[DFT-PBE] Tb-Fe-Al compound TbFe2Al10 (Cmcm): formation energy per atom = -0.36 eV per atom
[hybrid DFT (HSE06)] CaCd2P2 (P-3m1), at 1.5 GPa: calculated minimum direct energy gap = 1.743 eV; vs experiment: CaCd2P2 (P-3m1) at ambient pressure: band gap 1.58 eV (powder, photoluminescence)
[MACE-MPA-0 (machine-learned potential)] Ga3AlP3As (R3m): formation energy per atom = -0.45 eV per atom
[DFT-PBEsol] RbLiAu2 (P4/mmm), at 2 GPa: average DOS within approximately ±0.2 eV of the Fermi level = 0.218 states/eV per atom
[LDA (VWN)] TaW3C2 (tantalum tungsten carbide) (P63/mmc): average DOS within approximately ±0.4 eV of the Fermi level = 0.671 states/eV per atom
[rev-vdW-DF2] PbGe3Se4 (Pm), (001) in-plane biaxial strain of +3%, no out-of-plane cell relaxation: calculated bandgap energy = 0.80 eV
[vdW-DF2] ZrSeS (P3m1), constrained to the SnSeS lattice: directionally averaged hole effective mass (harmonic mean) = 1.031 mₑ
[DFT-PBEsol] HfNiGe (F-43m), -2% biaxial strain in the (001) plane (remark: without LO-TO splitting): highest-frequency Γ mode without LO–TO splitting = 262 cm^-1
[HSE06@PBE] SiCO4 (P63mc): calculated minimum direct energy gap = 7.548 eV
[DFT-PBE] Na2Be2O3 (sodium beryllium oxide) (P21/c): calculated minimum direct energy gap = 4.437 eV
[PBE+U] EuSc2Se4 (europium scandium selenide) (Pnma): mean atomic volume = 24.9 Å3/atom
[DFT (r2SCAN)] Pt3Se4Te2, sheet (remark: doubtful): electron work function = 4.97 eV
[PET-OMat-S (machine-learned potential)] Re-Fe compound ReFe9 (P-6m2): single-crystal elastic constant C44 = 74.27 GPa
[RPBE] MgZnO2 (R-3m), +2% biaxial strain in the (0001) plane: me* = 0.25 mₑ
[DFT (LDA)] CaMgSi (calcium magnesium silicide) (Pnma): calculated bandgap energy = 0.00 eV; vs experiment: band gap 0.26 eV (photoemission)
[DFT-PBEsol] SnGe3 (tin germanide) (P3m1), [0001] axis strained uniaxially by -2.4%: calculated bandgap energy = 0.00 eV